First-principles data

Task: estimate the PW91 result for neutral antisite aluminum on the boron sublattice in Al3BN4 in No. 111 (+2.4% biaxial (001) strain, 32-atom supercell, elemental reference states) (remark: doubtful: it includes the strain energy of another functional's geometry).
Answer: formation energy -1.78 eV

In the lab, SnO2 (P42/mnm) shows an electron affinity of 4.8 eV.
Q: What does PBE+rVV10L give for a sheet of SnO2 in P-3m1 (1 layer)?
A: The electron affinity (EA) is 5.79 eV.

Task: estimate the DFT (PBEsol) result for CdSnTe2 in No. 166.
Answer: average volume per atom 28.9 Å³/atom

Q: What does optB86b-vdW give for Sn substituting for Ga in YGa2 in P6/mmm (12.5% Sn)?
A: The density of states within about 0.4 eV of the Fermi energy is 0.385 states/eV per atom.

Task: estimate the r2SCAN meta-GGA result for a (010)-oriented CoGeNiSi surface in No. 26 (11.8 Å thin film).
Answer: density of states within about 0.2 eV of the Fermi energy 0.349 states/eV per atom

Q: What does WC give for a (10-10)-oriented C3Ta2Zr surface in No. 164 (11.0 Å thin film) (remark: doubtful: it includes the strain energy of another functional's geometry)?
A: The E_surf is 4.05 J m⁻².

Q: What does DFT (PBEsol) give for a (110)-oriented NiPdPt2 surface in No. 47 (8.9 Å thin film)?
A: The density of states within about 0.2 eV of the Fermi energy is 1.743 states/eV per atom, the spin polarisation of the electronic states near the Fermi level is -42.18 % and the max. atomic spin moment ms is 0.941 μ_B.

Q: What does r2SCAN meta-GGA give for a (010)-oriented AlGaInP3 surface in No. 44 (8.0 Å thin film)?
A: The calculated electronic band gap is 1.54 eV.

Q: What does r2SCAN meta-GGA give for a two-dimensional structure of Bi2La2O2SSe3 (remark: doubtful)?
A: The ionization potential is 5.26 eV.

Task: estimate the AM05 result for NiRu2 in No. 164.
Answer: lowest zone-center optical phonon frequency (negative if imaginary) 105.8 cm^-1

Task: estimate the RPBE result for Al2CoRu in No. 123 (remark: doubtful: it includes the strain energy of another functional's geometry).
Answer: formation energy from the elements -0.59 eV atom⁻¹

Experiment gives GaN (P63mc) a volume of 11.52 Å³/atom (diffraction).
Task: estimate the PET-OMat-S (machine-learned potential) result for wurtzite GaN in P63mc.
Answer: average volume per atom 11.8 Å³/atom

Q: What does DFT (PBE) give for a (100)-oriented GeSiW surface in No. 107 (4.9 Å thin film)?
A: The E_surf is 2.06 J m⁻².

Task: estimate the TPSS result for Au4Cu5Zn3 in No. 150.
Answer: calculated electronic band gap 0.00 eV

Task: estimate the MACE-MPA-0+D3(BJ) (machine-learned potential) result for a (11-20)-oriented ordered Cd0.5Zn0.5O surface in No. 156 (5.2 Å thin film).
Answer: E_surf 0.94 J m⁻²

Task: estimate the DFT (PBEsol) result for a (11-20)-oriented Be2Cd2S3Te surface in No. 156 (9.8 Å thin film).
Answer: ionization potential 5.14 eV

Q: What does PBE+D3(BJ) give for PbCdTe2 in R3m?
A: The formation energy from the elements is -0.14 eV atom⁻¹.

Task: estimate the DFT (PBE) result for lithium on the beryllium site in quartz-type beryllium difluoride in No. 152 (16.7% Li-doped).
Answer: total spin magnetic moment of the cell 1 μ_B and max. atomic spin moment ms 0.208 μ_B

Q: What does DFT-LDA give for silver on the magnesium site (site 1 of 7) in BaGaMg14 in No. 38 (on 1 of 28 sublattice sites)?
A: The density of states within about 0.4 eV of the Fermi energy is 0.454 states/eV per atom.

Q: What does PET-OMat-S (machine-learned potential) give for a neutral Pt vacancy in FeCo2PtNi4 in P-4m2 (32-atom cell, from the pure elements)?
A: The formation energy is 2.04 eV.

When ZrO2 (P21/c) is measured, the band gap is 5.5 eV.
Q: What does DFT (PBE) give for monoclinic zirconium oxide?
A: The calculated widest band gap in the vicinity of the Fermi level is 3.655 eV and the calculated HOMO-LUMO gap is 3.655 eV.

Task: estimate the DFT-LDA result for HfSTe in No. 2.
Answer: calculated electronic band gap 0.00 eV

Q: What does LAK give for a (001)-oriented scheelite zirconium orthogermanate surface (10.5 Å thin film) (remark: doubtful: it includes the strain energy of another functional's geometry)?
A: The E_surf is 1.08 J m⁻².

Experiment gives bulk AuGa (B31, Pnma) a band gap of 0 eV (a metal, no gap).
Q: What does DFT (PBEsol) give for a (010)-oriented AuGa surface in No. 62 (3.7 Å thin film)?
A: The calculated electronic band gap is 0.00 eV.

Q: What does DFT (PBEsol) give for the (010) surface of Ta2NbC3 in Immm (8.9 Å film)?
A: The electron work function is 3.61 eV.

Task: estimate the PET-MAD-S 1.6 (machine-learned potential) result for a (11-20) slab of silver subfluoride (Ag2F) (7.6 Å thin film).
Answer: E_surf 0.76 J m⁻²

Task: estimate the DFT (PBE) result for germanium on the aluminum site (next to 4 P) in Al2AsIn2P3 in No. 25 (on 1 of 8 sublattice sites).
Answer: substitution energy E_sub 1.95 eV

Q: What does MACE-MPA-0+D3(BJ) (machine-learned potential) give for manganese on the cadmium site (site 3 of 5) in ordered CdS0.8Se0.2 in No. 8 (on 1 of 15 sublattice sites)?
A: The substitution energy E_sub is 0.06 eV.

Task: estimate the DFT (PBEsol) result for AlCN2Ti4 in No. 156.
Answer: density of states within about 0.4 eV of the Fermi energy 0.349 states/eV per atom

Task: estimate the DFT (PBEsol) result for carbon on the phosphorus site (site 2 of 2) in TiP-type hafnium monophosphide (on 1 of 16 sublattice sites).
Answer: substitution energy E_sub 1.03 eV

Q: What does DFT-LDA give for the (100) surface of BPS4 in I-4 (5.3 Å film)?
A: The ionization potential is 5.72 eV.

Q: What does rev-vdW-DF2 give for a two-dimensional structure of AsGaSe2Te in No. 8 (1 monolayer) (remark: doubtful)?
A: The electron work function is 5.46 eV.